Al₄BiP₃ (I4̄2m, tetragonal) was studied in SOGGA11, where its electron effective mass equals 0.21 m_e.
Experimentally, C18H10Cl2O2S2 (P-1) at ambient pressure has a volume of 11.20 Å³/atom (130 K, diffraction). Within r2SCAN+D4, C18H10Cl2O2S2 (P-1) (at 1 GPa) is found to have a volume of 10.4 Å³/atom.
Within MACE-MPA-0 (machine-learned potential), O₃Y₂Zr (P3̄m1, trigonal) is found to have a shear modulus (Hill average) of 37.22 GPa, a Young's modulus (Hill average) of 103.2 GPa, an elastic constant C11 of 198.7 GPa, an elastic constant C12 of 128.7 GPa, an elastic constant C13 of 126.8 GPa and an elastic constant C33 of 202.8 GPa.
Sn (Cmcm) was studied in DFT-PBEsol, where its density of states within about 0.4 eV of the Fermi level equals 0.499 states/eV per atom.